Calculated properties

crystal  symmetry  system  measured  theory  remark  result
RbGeVCl6  P312  (11-20) surface, 9.8 Å film  -  HLE16  -  total magnetic moment per atom 0.22 μB per atom
CrF<sub>6</sub>Mo  R-3  point defect Bi<sub>Mo</sub>, 1 in 4  -  r2SCAN+rVV10  -  calculated max. energy gap near E<sub>F</sub> 1.474 eV; calculated energy gap between occupied and unoccupied states 1.474 eV
Mo<sub>2</sub>Sb<sub>3</sub>  C2/m  point defect Bi<sub>Sb</sub> (site 3 of 3), 1 in 18  -  HSEsol  doubtful: the average over energy may be far from the value at the Fermi level itself, and can even change the other way  density of states within about 0.4 eV of the Fermi energy 0.328 states/eV per atom
delafossite silver indium oxide  -  -  band gap 1.92 eV (α, delafossite)  PBEsol+SOC  -  calculated max. energy gap near E<sub>F</sub> 0.236 eV; calculated energy gap between occupied and unoccupied states 0.236 eV
anti-ReO3 copper nitride  -  point defect Ag<sub>Cu</sub>, 1 in 24  -  PET-OMat-S (machine-learned potential)  -  ΔE<sub>sub</sub> 0.71 eV
SiSn  Fmmm  (001) slab, 21.9 Å film, hydrogen-capped  -  TM  -  density of states within about 0.2 eV of the Fermi energy 0.055 states/eV per atom
Hg<sub>8</sub>STe<sub>7</sub>  Fmm2  point defect Ag<sub>Hg</sub> (site 2 of 4), 1 in 16  -  MACE-MPA-0 (machine-learned potential)  -  ΔE<sub>sub</sub> 0.09 eV
BiMnNbO<sub>5</sub>  P1  point defect Pb<sub>Bi</sub>, 1 in 4  -  WC  -  total spin magnetic moment of the cell 1 Bohr magnetons; largest atomic spin magnetic moment 4.499 Bohr magnetons
CsCl-type RuSi  Pm-3m  Pb substituting for Si, 1 in 16  -  LDA  doubtful: it includes the strain energy of another functional's geometry  ΔE<sub>sub</sub> 3.84 eV
Au<sub>4</sub>In<sub>7</sub>Mg  Immm  close pair  -  TM  -  density of states within about 0.4 eV of the Fermi energy 0.329 states/eV per atom
Ag<sub>2</sub>CaS<sub>2</sub>  P-3m1  point defect Hg<sub>Ag</sub>, 1 in 18  -  GGA-PBEsol  -  ΔE<sub>sub</sub> 1.01 eV
Co<sub>2</sub>GaHf<sub>2</sub>InIr<sub>2</sub>  P-4m2  point defect Tl<sub>In</sub>, 1 in 4  -  r²SCAN  -  density of states within about 0.4 eV of the Fermi energy 0.307 states/eV per atom; degree of spin polarisation around E<sub>F</sub> 67.83 %; total spin magnetic moment of the cell 8.233 Bohr magnetons; largest atomic spin magnetic moment 1.337 Bohr magnetons
Ge<sub>2</sub>O<sub>7</sub>SnZn  C2  point defect V<sub>O</sub> (q = 0) (site 1 of 4), 33-atom cell, from the pure elements  -  r²SCAN  -  defect formation energy 3.28 eV
BaCuSi  P4/nmm  (100) surface, 6.2 Å film  -  HSE06  -  calculated energy band gap 0.00 eV
LaBiO4  P21/c  S substituting for O (site 4 of 4), 1 in 16  -  r2SCAN+D4  -  ΔE<sub>sub</sub> 2.30 eV
Al<sub>2</sub>C<sub>2</sub>Nb<sub>3</sub>Zr  P3m1  (11-20) slab, 4.7 Å film  -  GGA-PBEsol  -  surface energy γ 2.62 J m⁻²
AlBInSb<sub>3</sub>  Cm  (010) slab, 4.2 Å film  -  LDA  -  E<sub>vac</sub> − E<sub>CBM</sub> 3.92 eV
hexagonal Sb2Te  P-3m1  As substituting for Sb (site 1 of 3), 1 in 24  -  rVV10  doubtful  density of states within about 0.4 eV of the Fermi energy 0.169 states/eV per atom
Zr3SiO8  I-42m  neutral Zr vacancy (8-fold site), 24-atom cell  -  BLYP  -  total spin magnetic moment of the cell 4 Bohr magnetons; largest atomic spin magnetic moment 0.488 Bohr magnetons
CrS2  R3m  sheet, 3 layers  -  HSE06+D3  doubtful  E<sub>vac</sub> − E<sub>CBM</sub> 4.82 eV
Ba<sub>5</sub>In<sub>4</sub>S<sub>7</sub>Te<sub>4</sub>  Imm2  point defect Tl<sub>In</sub> (next to 2 S), 1 in 8  undoped Ba5In4S7Te4 (Imm2): band gap 2.13 eV (optical absorption edge)  AM05  -  calculated max. energy gap near E<sub>F</sub> 1.034 eV; calculated energy gap between occupied and unoccupied states 1.034 eV
AsCrMnRu  F-43m  -  -  r²SCAN  -  total magnetic moment per atom 1.99 μB per atom
Hf3Ni4As4  P1  Sn substituting for As (site 1 of 4), 1 in 12  -  r²SCAN  -  ΔE<sub>sub</sub> 1.34 eV
Sb<sub>6</sub>Ti<sub>6</sub>Zr  P6/mmm  (10-11) slab, 12.9 Å film  -  GGA-PBEsol  -  work function 4.09 eV
MgB4  Pnma, #62  Zn dopant on a B site (5-fold site), 1 in 32  -  HSE06  -  calculated max. energy gap near E<sub>F</sub> 0.346 eV; calculated energy gap between occupied and unoccupied states 0.000 eV
La<sub>4</sub>PoTe<sub>3</sub>  Pm-3m  -  -  rev-vdW-DF2  -  cell volume per atom 34.8 Å³/atom
Al<sub>5</sub>Fe<sub>6</sub>Mn  -  thin (010)-oriented layer, about 12 Å thick ({110} on the underlying cubic axes), with Mg for the outermost Al  -  GGA-PBEsol  -  total magnetic moment per atom 0.73 μB per atom
rhombohedral LaAlO3  R-3c  Ti substituting for La, 1 in 8  -  HSE06  -  calculated energy gap between occupied and unoccupied states 2.997 eV; total spin magnetic moment of the cell 1 Bohr magnetons; largest atomic spin magnetic moment 0.909 Bohr magnetons
Nb<sub>2</sub>S<sub>8</sub>SnTi  -  point defect V<sub>Nb</sub> (q = 0) (site 1 of 2) in a sheet, 36-atom cell  -  GGA-PBEsol  -  density of states within about 0.4 eV of the Fermi energy 0.248 states/eV per atom
LaOs4As12  Im-3  neutral Os vacancy, 34-atom cell  -  GGA-PBEsol  -  density of states within about 0.4 eV of the Fermi energy 0.196 states/eV per atom
Ag<sub>3</sub>Mg<sub>3</sub>Pd<sub>2</sub>  P-62m  (10-10) slab, 12.6 Å film  -  r²SCAN  -  work function 3.97 eV
In<sub>5</sub>Sn<sub>2</sub>  C2/m  -  -  GGA-PBEsol  -  a-axis length 10.52 angstrom; b-axis length 4.672 angstrom; lattice parameter c 7.440 angstrom; calculated density 7.442 g/cm^3; ⟨d<sub>NN</sub>⟩ 3.300 angstrom; angle β between the conventional lattice vectors a and c 97.83 deg